| Formula | Space group | System | Theory | Remark | Result | lab value |
|---|---|---|---|---|---|---|
| Ni6FeHf | #123 | - | GGA-PBEsol | - | lattice constant a 5.099 Å; lattice constant c 3.553 Å; mass density 10.54 g/cc; ⟨dNN⟩ 2.479 Å; shortest Hf–X distance (X in the first shell) 2.549 Å; maximum first-shell Hf–neighbour separation r_max 2.588 Å | - |
| ferroelectric lithium tantalate | #161 | - | HSE | - | theoretical minimum direct band gap 5.339 eV | smallest direct gap 4.9 eV (298 K) |
| WPbO3 | #65 | - | GGA-PBEsol | - | mass density 11.47 g/cc; ⟨dNN⟩ 2.160 Å; lattice constant a 5.635 Å; cell length b 5.652 Å; lattice constant c 3.991 Å; average nearest-neighbor distance at the 12-coordinate Pb site 2.822 Å | - |
| α-cristobalite SiO2 | P41212 | +4.5% shear strain between [001] and [100] | HSE | doubtful: two programs disagree under PBEsol | harmonic average of the effective mass of holes over crystal directions 1.786 mₑ | - |
| Cu7Nb | #225 | on the lattice of NbCo7 | AM05 | - | theoretical energy band gap 0.0 eV | - |
| Ti2H3Br3 | #38 | - | r²SCAN+D3(BJ) | - | E_form -0.8 eV atom⁻¹ | - |
| Na2CsP | #166 | - | HSE | - | electron band mass 0.17 mₑ | - |
| monoclinic tetrathiafulvalene (C6H4S4) | - | +1.5% biaxial strain in the (001) plane | r²SCAN+D3(BJ) | - | harmonic average of the effective mass of holes over crystal directions 2.302 mₑ | - |
| GeBi2Te4 | R-3m | - | GFN1-xTB (tight binding) | - | volume per atom 28 Å³/atom | volume 29.61 Å³/atom (diffraction) |
| Al3Ag4 | #107 | +2.4% biaxial strain in the (001) plane | GGA-PBEsol | - | theoretical energy band gap 0.0 eV | - |
| sodium aluminum tungstate | #164 | - | HSE06+BSE | - | Eb (lowest direct exciton) 2.635 eV; spectral position of the lowest-energy bright exciton 3.757 eV; reflectance R at λ = 589 nm 8.367 %; index of refraction n for 589 nm light 1.814 | NaAlW2O8 (orthorhombic): refractive index 1.658 (at 589 nm, least principal value) |
| IrV9 | #12 | - | SG4 | - | density of states within about 0.2 eV of the Fermi energy 1.170 states/eV per atom | - |
| CuPt6Cr | #123 | P4/mmm order with 67% unlike pairs | r²SCAN | doubtful: it includes the strain energy of another functional's geometry | E − E(Fm-3m ordering) -12.06 meV atom⁻¹ | - |
| BiHfSc | #139 | - | GGA-PBEsol | - | density of states within about 0.2 eV of the Fermi energy 0.948 states/eV per atom | - |
| BiTlCuCs | #160 | - | r²SCAN | - | mass density 7.212 g/cc; ⟨dNN⟩ 3.089 Å; lattice constant a 4.638 Å; lattice constant c 22.61 Å; average nearest-neighbor distance at the 6-coordinate Cu site 2.882 Å | - |
| ZrPt2 | Immm | - | SevenNet-0 (machine-learned potential) | - | lowest optical-branch frequency at the BZ center (negative for an imaginary mode) 84.04 cm⁻¹ | - |
| ZnAu6Sc | #123 | - | HSE | - | theoretical energy band gap 0.0 eV | - |
| C5H8NO3PS | P21/c | at 3 GPa | DD-r²SCANH | - | theoretical minimum direct band gap 5.273 eV | - |
| FeHfH | #51 | - | SOGGA | - | density of states within about 0.2 eV of the Fermi energy 0.429 states/eV per atom; degree of spin polarisation around EF 36.78 %; largest on-site spin moment 1.119 Bohr magnetons; magnetocrystalline anisotropy energy (MAE, easy axis positive) -0.025 meV atom⁻¹; volumetric magnetocrystalline anisotropy Kmc (positive for easy axis, negative for easy plane) -0.364 MJ/m³; orbital moment of the most magnetic element 0.039 Bohr magnetons | - |
| VNO2F6 | #12 | - | SevenNet-l3i5+D3(BJ) (machine-learned potential) | doubtful: it relaxed to a cell whose proportions differ from the given one's by over 8% | lowest optical-branch frequency at the BZ center (negative for an imaginary mode) 32.12 cm⁻¹ | - |
| Rh2ScYbTe2 | #115 | -1% biaxial strain in the (001) plane | r²SCAN-L | - | volume per atom 22 Å³/atom | - |
| HgRb2Cs2Sb2 | #166 | - | r²SCAN | - | harmonic average of the effective mass of holes over crystal directions 1.274 mₑ; arithmetic mean of the Voigt and Reuss shear moduli 4.10 GPa; Hill-averaged Young's modulus 10.98 GPa; C11 17.90 GPa; C12 7.06 GPa | - |
| AuCsC2 | #131 | - | GGA-PBEsol | - | E_form 0.3 eV atom⁻¹ | - |
| Sc2LuAl3O9 | #156 | - | MACE-MPA-0 (machine-learned potential) | - | arithmetic mean of the Voigt and Reuss shear moduli 29.86 GPa; Hill-averaged Young's modulus 78.47 GPa; C11 229.6 GPa; C12 128.3 GPa; C13 16.72 GPa; C33 54.91 GPa | - |
| Be4RbAs3 | #123 | on the lattice of CsBe4As3 | BEEF-vdW | - | electron band mass 0.42 mₑ | - |
| Pb4Nb2O9 | P63/m | - | GGA-PBEsol | - | E_form -1.9 eV atom⁻¹ | - |
| wurtzite copper(I) hydride | - | +2.4% biaxial strain in the (0001) plane, other dimensions held | GGA-PBEsol | - | harmonic average of the effective mass of holes over crystal directions 0.459 mₑ; energy relative to the unstrained structure 6.548 meV atom⁻¹; average in-plane normal stress (+ tensile, − compressive) 5.840 GPa | - |
| Pt2Fe5 | #12 | - | LDA | - | net magnetic moment μ 2.0 Bohr magnetons per atom | - |
| ZrAg3S4 | P-43m | - | GGA-PBEsol | - | theoretical energy band gap 0.0 eV | - |
| BiZnCaSb | #139 | -0.5% biaxial strain in the (100) plane | HSE | - | theoretical energy band gap 0.0 eV | - |
| Sc3AsS | #11 | - | r²SCAN | - | density of states within about 0.2 eV of the Fermi energy 0.544 states/eV per atom | - |
| Al2V5C3 | #166 | - | HISS | - | density of states within about 0.2 eV of the Fermi energy 0.368 states/eV per atom | - |